Computed values

DFT (PBE) predicts that the (001) face of monoclinic Co$_2$SbAsS$_2$ in P2$_1$, monoclinic (11.5 Å film) has a surface energy of 0.84 J/m².
DFT (PBE) predicts that monoclinic LaScSi$_2$O$_7$ in C2, monoclinic has an energy of formation of -3.19 eV per atom.
HSE06@PBE predicts that monoclinic GeSi$_2$N$_4$ in P2$_1$/m, monoclinic has a calculated smallest direct gap of 5.238 eV.
DFT (PBE) predicts that the (010) face of orthorhombic TaAl in Cmmm, orthorhombic (10.5 Å film) has a density of states within about 0.2 eV of the Fermi level of 0.601 states/eV per atom.
MACE-MPA-0+D3(BJ) (machine-learned potential) predicts that the (100) face of orthorhombic ordered Zr$_{0.5}$Ti$_{0.5}$O$_2$ in Pmn2$_1$, orthorhombic (5.8 Å film) has a surface energy of 0.48 J/m².
PET-MAD-S 1.6 (machine-learned potential) predicts that $\mathrm{Sn_{Ge}}^{0}$ in rhombohedral Sn$_4$C$_3$Ge in R3m, rhombohedral (32-atom cell, from the pure elements) has a defect formation energy of 0.70 eV.
rev-vdW-DF2 gives $\mathrm{W_{S}}^{0}$ in 2H-WS$_2$ (24-atom cell) a net spin moment of the cell of 1.998 μB and a largest spin moment on one atom of 1.290 μB.
DFT (PBEsol) predicts that orthorhombic CoCu in Pmmn, orthorhombic has a calculated band gap of 0.00 eV.
DFT (PBEsol) gives a 2D sheet of HfSn$_2$Se$_6$ an electron affinity of 5.57 eV.
RPBE predicts that the (100) face of orthorhombic ordered Hf$_{0.25}$Ti$_{0.75}$ in Imm2, orthorhombic (9.0 Å film) (remark: doubtful: it includes the strain energy of another functional's geometry) has a surface energy of 1.65 J/m².
DFT (PBE) predicts that a neutral Li interstitial in Sc2AlN3 in Immm (30-atom cell) has a calculated widest gap near the Fermi level of 0.732 eV and a calculated gap between filled and empty levels of 0.000 eV.
DFT (PBE) predicts that the (100) surface of Hg5Se2Te3 in Imm2 (6.9 Å film) has an electron affinity of 4.43 eV.
rev-vdW-DF2 predicts that a 2D sheet of monoclinic PtP$_2$SnSe$_6$ in C2, monoclinic (1 layer) has a mean distance to the nearest neighbour of 2.301 Å, a height between the outermost atoms of 3.958 Å, a lattice constant a of 6.619 Å and a lattice constant b of 11.62 Å.
DFT (r2SCAN) gives $\mathrm{As_{Si}}$ (next to 2 Co and 2 Ni) in triclinic Co$_3$NiSi$_8$ in P-1, triclinic (1 in 24) (remark: doubtful: it includes the strain energy of another functional's geometry) a substitution energy of 0.84 eV.
PET-OMat-S (machine-learned potential) predicts that the (010) face of orthorhombic ordered NbAs$_{0.5}$P$_{0.5}$ in Imm2, orthorhombic (10.1 Å film) has a surface energy of 2.36 J/m².
DFT-LDA predicts that the (11-20) face of rhombohedral Li$_2$NbBiO$_6$ in R-3, rhombohedral (5.3 Å film) has an ionization potential of 6.91 eV.
HSE06@PBE gives monoclinic Bi$_3$SbS$_2$TeSe$_3$ in Cm, monoclinic a calculated band gap of 0.61 eV.
DFT (PBEsol) predicts that monoclinic PbSi$_2$N$_4$ in Cc, monoclinic (remark: doubtful: it includes the strain energy of another functional's geometry) has an energy of formation of -0.28 eV per atom.
PET-OMAD-S (machine-learned potential) gives $\mathrm{Al_{Si}}$ (site 2 of 3) in monoclinic ordered PtGe$_{0.25}$Si$_{0.75}$ in Pm, monoclinic (1 in 12) a substitution energy of -0.67 eV.
HSE06@PBE predicts that the (11-20) face of 2H-SiC (6.2 Å film, hydrogen-capped) has an electron affinity of 1.46 eV.
r2SCAN0 predicts that tetragonal Ba$_2$ZrTiO$_6$ in P4/mmm, tetragonal has a calculated band gap of 4.88 eV. In the lab, Ba2ZrTiO6 (alloy, Pm-3m) shows a band gap of 3.3 eV (diffuse reflectance).
revPBE predicts that $\mathrm{Ta_{Ti}}$ in anatase TiO$_2$ in I4$_1$/amd, tetragonal (1 in 10) (remark: doubtful: it includes the strain energy of another functional's geometry) has a substitution energy of 0.68 eV.
DFT-LDA predicts that a sheet of BN in P-6m2 (1 layer) has an energy of formation of -1.48 eV per atom.
PET-MAD-S 1.6 (machine-learned potential) predicts that the (11-20) face of trigonal CdHgSTe in P3m1, trigonal (4.4 Å film) has a surface energy of 0.16 J/m².